Calculated properties

M'-ErTaO<sub>4</sub> by r2SCAN → volume per atom 12.0 Å³ per atom [experiment: volume = 12.17 Å³/atom (diffraction)]
LiPr<sub>4</sub>Sn<sub>8</sub> [Pmm2] by r2SCAN → volume per atom 27.6 Å³ per atom
Li2CuW2O8 [P-1] by HSE06 → volume per atom 10.8 Å³ per atom [experiment: volume = 10.64 Å³/atom (diffraction)]
NiPd4 [I4/mmm] by r2SCAN → volume per atom 14.2 Å³ per atom
LiSrCaGe3 [Fmmm] by r2SCAN → volume per atom 23.6 Å³ per atom
Sb<sub>2</sub>Se<sub>2</sub>S [R-3m] by rVV10 → volume per atom 27.2 Å³ per atom
CaScAs [I4/mmm] by r2SCAN → volume per atom 23.8 Å³ per atom
HfPdZn [Pnma], without spin polarization by r2SCAN → volume per atom 16.9 Å³ per atom
La<sub>3</sub>SnSi [Cmcm] by r2SCAN+rVV10 → volume per atom 29.3 Å³ per atom
MnFe<sub>4</sub>Ga [P-3m1] by r2SCAN → volume per atom 12.2 Å³ per atom
ScNi<sub>5</sub> [P6/mmm] by r2SCAN → volume per atom 12.5 Å³ per atom [experiment: volume = 12.34 Å³/atom (diffraction)]
ordered In<sub>0.75</sub>Al<sub>0.25</sub>N [Cm] by r2SCAN → volume per atom 14.2 Å³ per atom
TiVO<sub>4</sub> [P-1] by r2SCAN+U → volume per atom 10.1 Å³ per atom
kotulskite (PdTe) [P63/mmc] by r2SCAN → volume per atom 21.7 Å³ per atom [experiment: volume = 21.17 Å³/atom (diffraction)]
C20H19O4NS [P1] by r2SCAN+D4 → volume per atom 9.7 Å³ per atom [experiment: volume = 9.92 Å³/atom (153 K, diffraction)]
zircon-type LuVO<sub>4</sub> [I4<sub>1</sub>/amd] by r2SCAN → volume per atom 12.8 Å³ per atom [experiment: volume = 12.80 Å³/atom (298 K, diffraction)]
Ca<sub>3</sub>Pd<sub>4</sub>Si<sub>4</sub> [Immm] by r2SCAN → volume per atom 19.3 Å³ per atom
TlGeS2 [Pnma] by r2SCAN+rVV10 → volume per atom 25.4 Å³ per atom [experiment: volume = 25.56 Å³/atom (diffraction)]
Ni<sub>5</sub>Sb<sub>2</sub> [C2/m] by r2SCAN → volume per atom 13.3 Å³ per atom [experiment: Ni5Sb2 (C2): volume = 13.62 Å³/atom (diffraction)]
ordered Ge<sub>0.3125</sub>Si<sub>0.6875</sub> [P1] by r2SCAN → volume per atom 20.9 Å³ per atom
Ga<sub>8</sub>BiAs<sub>7</sub> [F-43m] by r2SCAN → volume per atom 23.8 Å³ per atom
B2 AuZn [Pm-3m] by r2SCAN → volume per atom 15.6 Å³ per atom [experiment: volume = 15.58 Å³/atom (diffraction)]
Au<sub>3</sub>PSe<sub>4</sub> [P-3m1] by r2SCAN → volume per atom 33.7 Å³ per atom
YTa<sub>3</sub>N<sub>6</sub> [Ia-3] by r2SCAN → volume per atom 12.4 Å³ per atom